First-principles data

Within GGA-PBE, C5 Si4 Sn1 (P3m1) (-1% strain applied along the [1-100] axis) is found to have an average strain perpendicular to the loading direction of 0.163 %.
Al3 As1 P2 (Imm2) was studied in MACE-MPA-0 (machine-learned potential), where its average volume per atom equals 21 A^3/atom.
Bi1 K1 Te2 (R-3m) (+0.8% biaxial strain parallel to (0001)) was studied in GGA-PBE (remark: doubtful), where its harmonic average of the effective mass of holes over crystal directions equals 1.037 m0.
nickel disilicide (Fm-3m) (at 3 GPa) was studied in GFN1-xTB (tight binding), where its average volume per atom equals 15 A^3/atom. As measured, NiSi2 (Fm-3m) at ambient pressure has a volume of 13.17 Å³/atom (diffraction).
InBiGaAlSb4 (Aem2) (-3% biaxial strain in the (100) plane) was studied in LDA, where its density of states within about 0.4 eV of the Fermi energy equals 0.280 states/eV per atom.
Within GGA-PBEsol, Cs2LiGaH4F2 (C2/m) (+2% uniaxial strain along [001]) (remark: doubtful) is found to have a harmonic average of the effective mass of holes over crystal directions of 0.965 m0.
Se1 Sn1 Te1 Zn1 (R3m) was studied in LDA (remark: doubtful: it includes the strain energy of another functional's geometry), where its formation energy equals -0.2 eV/atom.
Within PET-MAD-S 1.6 (machine-learned potential), Al1 Zr1 (P4/mmm) is found to have an average volume per atom of 19 A^3/atom.
Within PET-OMat-S (machine-learned potential), Cl7 Fe2 K3 (I4/mmm) is found to have a lowest optical-branch frequency at the BZ center (negative for an imaginary mode) of 40.61 cm⁻¹.
Si5 Sn1 (P2/m) was studied in PET-OMAD-S (machine-learned potential), where its Hill shear modulus equals 41.22 GPa, its E_Hill equals 104.7 GPa, its Hill-averaged Poisson ratio equals 0.270, its HV (empirical estimate) equals 6.224 GPa, its longitudinal acoustic velocity (polycrystalline average) equals 6.338 km/s and its polycrystalline shear wave velocity equals 3.557 km/s.
Within LDA, Cr1 Hf1 Sb2 (P-3m1) (under biaxial strain of +2% in the (0001) plane, other dimensions fixed) is found to have a theoretical energy band gap of 0.0 eV.
Al3 Ga2 In1 P6 (Cm) was studied in GGA-PBEsol, where its lattice constant a equals 12.95 Å, its cell parameter along the b axis equals 3.905 Å, its lattice parameter c equals 11.06 Å, its ρ equals 3.419 g/cm^3, its average nearest-neighbour interatomic distance equals 2.370 Å and its conventional unit cell angle β equals 115.2 °.
Within GGA-PBEsol, Ge1 Se8 Si1 Zr2 (Pmmm) is found to have a theoretical energy band gap of 0.0 eV.
K3Sb (P63/mmc) (+1% biaxial strain in the (0001) plane) was studied in SevenNet-l3i5 (machine-learned potential), where its average volume per atom equals 45 A^3/atom. In experiments on unstrained K3Sb (P63/mmc), the volume is 42.02 Å³/atom (diffraction).
Within GGA-PBE, Co1 Cu1 (C2/m) (-0.8% strain applied along the [100] axis) is found to have a lattice constant a of 9.014 Å, a cell parameter along the b axis of 2.529 Å, a lattice parameter c of 4.409 Å, a ρ of 8.885 g/cm^3, an average nearest-neighbour interatomic distance of 2.435 Å and a minimum distance from Cu to its nearest neighbors of 2.452 Å.
Within r²SCAN+rVV10, a freestanding sheet of cadmium bromide is found to have a theoretical direct band gap of 4.029 eV.